PBE+D3(BJ) run on ordered W0.5Mo0.5Se2 (space group P-6m2), +2% (0001) biaxial strain, out-of-plane dimension fixed finished: mean distance to the nearest neighbour = 2.546 Å, shortest distance from Mo to its first shell of neighbours = 2.542 Å, longest distance from Mo to its first shell of neighbours = 2.542 Å
DFT (PBEsol) run on TiS (space group P-6m2) finished: mean Fermi velocity = 2.222 10⁵ m/s
PET-OMat-S (machine-learned potential) run on CuSn4 (space group I4/mmm) finished: elastic constant C11 = 75.31 GPa, elastic constant C12 = 26.33 GPa, elastic constant C13 = 36.83 GPa, elastic constant C33 = 50.93 GPa, elastic constant C44 = -16.48 GPa
PET-MAD-S 1.6 (machine-learned potential) run on TiWTaC3 (space group P3m1), -1% biaxial strain in the (0001) plane finished: energy relative to the unstrained cell = 2.761 meV/atom, mean in-plane stress, positive in tension = -4.226 GPa
DFT-LDA run on ordered Sn0.25Si0.25Ge0.5 (space group R3m), -0.8% (0001) biaxial strain finished: volume = 23.9 Å³ per atom
HSE06@PBE run on xenotime YPO4 (space group I41/amd), on the lattice of LuPO4 finished: theoretical smallest direct gap = 8.386 eV [measured: unstrained YPO4 (I41/amd): optical gap = 8.55 eV (powder, 7 K, exciton peak in VUV luminescence excitation spectrum)]
DFT (PBE) run on zinc blende BeS (space group F-43m) finished: bulk modulus = 93 GPa [measured: bulk modulus = 105 GPa]
DFT (PBE) run on ordered In0.5Ga0.5Sb (space group Cm) finished: volume = 33.2 Å³ per atom
DFT (r2SCAN) run on WGe2SiO8 (space group Cmm2) finished: volume = 9.5 Å³ per atom
SevenNet-0 (machine-learned potential) run on YTlO3 (space group R32), lattice fixed to that of YInO3 finished: lowest optical phonon at the zone centre (negative if imaginary) = 101.8 cm⁻¹
revPBE run on Al2ScN3 (space group P3m1) finished: theoretical smallest direct gap = 3.064 eV
PBE+D4 run on hexagonal CdTe (space group P63mc) finished: hole mass (harmonic mean over directions) = 0.175 m_e [measured: CdTe (F-43m): hole mass = 0.72 mₑ (of the heavy hole)]